Simulation summary

Al₁₁Cr₄ (P1̄)
functional: MACE-MPA-0 (machine-learned potential)
volume: 14.7 Å^3/atom

Ag₂LiPt₅ (I4/mmm), -1.5% (001) biaxial strain
functional: PET-MAD-S 1.6 (machine-learned potential)
volume: 15.1 Å^3/atom

CsNa₂SbSe₄ (I4̄2m), +0.8% uniaxial deformation along [100]
functional: DFT-r2SCAN
volume: 33.9 Å^3/atom

Hf₂NZr (Cmmm)
functional: optB88-vdW
volume: 17.7 Å^3/atom

monoclinic benzene (C6H6) (P21/c)
functional: DFT (LDA)
volume: 8.3 Å^3/atom
measured: volume = 8.58 Å³/atom (296 K, diffraction)

AgSn (Pm3̄m)
functional: DFT (LDA)
volume: 20.5 Å^3/atom

O₈Pb₃Sb₂ (C2/m), -3% (001) biaxial strain
functional: rev-vdW-DF2
volume: 16.1 Å^3/atom

HfSSe₅Sn₂ (P3m1)
functional: HSE06+D3
volume: 25.9 Å^3/atom

MoSnV₂ (Ama2), +0.75% (010) biaxial strain
functional: DFT-PBEsol
volume: 15.3 Å^3/atom

CBrAs (R3m)
functional: PET-OMat-S+D3(BJ) (machine-learned potential)
volume: 28.5 Å^3/atom

Al₂CuNi₂Rh (Amm2)
functional: MACE-MPA-0 (machine-learned potential)
volume: 12.6 Å^3/atom

AsBaO₆Sb (P3̄1m)
functional: OFR2
volume: 14.7 Å^3/atom